Task: estimate the HSE06 hybrid DFT result for Cs2KCo3Se6 (space group C2/m) (+2.4% biaxial strain in the (100) plane, other dimensions held).
Answer: lowest zone-centre optic mode frequency (negative when imaginary) 32.60 cm-1

Q: What does r2SCAN meta-GGA give for 4H-carborundum (-3.6% (0001) biaxial strain)?
A: The cell volume per atom is 9.7 A^3/atom.
Experiment gives unstrained SiC (24-layer polytype, R3m) a volume of 10.37 Å³/atom (diffraction).

Q: What does DFT (PBEsol) give for L12 CrPd3 (space group Pm-3m) (remark: not the ground state)?
A: The N(E) within ~0.2 eV of E_F is 1.331 states/eV per atom, the average v_F is 2.479 10⁵ m/s, the spin polarisation in the vicinity of the Fermi level is 57.99 % and the largest local magnetic moment (spin contribution) is 2.715 μB.

Q: What does DFT (PBEsol) give for Ga2AlBP4 (space group Amm2) ([010] axis strained uniaxially by -4.5%)?
A: The cell volume per atom is 17.5 A^3/atom.

Q: What does optB88-vdW give for copper germanium sulphide (space group Cmc21) (remark: doubtful: it includes the strain energy of another functional's geometry)?
A: The enthalpy of formation is -0.44 eV/atom.
Experimentally, Cu2GeS3 (Cc) has a formation enthalpy of -213.7 kJ/mol, or -0.3691 eV/atom (298 K, EMF with Cu4RbCl3I2 solid electrolyte).

Q: What does PET-MAD-S 1.6 (machine-learned potential) give for VW2NbC4 (space group Cmmm)?
A: The lowest zone-centre optic mode frequency (negative when imaginary) is -139.3 cm-1.

Task: estimate the r2SCAN+D3(BJ)-ATM result for Nb2Ag (space group I4/mcm) (in the Nb2Pd lattice) (remark: doubtful: the average over energy may be far from the value at the Fermi level itself, and can even change the other way).
Answer: N(E) within ~0.2 eV of E_F 1.026 states/eV per atom

Task: estimate the DFT-LDA result for hcp aluminium (space group P63/mmc) (+1.6% strain along [0001], no Poisson relaxation).
Answer: N(E) within ~0.2 eV of E_F 0.410 states/eV per atom, average v_F 15.21 10⁵ m/s and axial stress under uniaxial loading (tensile positive) 1.704 GPa

Task: estimate the DFT (PBEsol) result for calcite-type zinc(II) carbonate (4.5 GPa).
Answer: calculated band gap E_g 3.73 eV

Q: What does HSE06 hybrid DFT give for CaLa2Ga3 (space group P4/mmm) (+2.4% uniaxial strain along [001])?
A: The lowest zone-centre optic mode frequency (negative when imaginary) is 59.71 cm-1.

Task: estimate the r2SCAN meta-GGA result for LaGaAl (space group P-6m2).
Answer: enthalpy of formation -0.70 eV/atom

Task: estimate the MACE-MPA-0 (machine-learned potential) result for In5P2Bi3 (space group I-4m2).
Answer: elastic stiffness constant C44 14.32 GPa, Poisson's ratio (Voigt–Reuss–Hill average) 0.381, longitudinal sound speed in the polycrystalline material 3.006 km s⁻¹, transverse sound velocity v_t of the polycrystalline aggregate 1.318 km s⁻¹ and elastic-constant Debye temperature T_D 136.6 K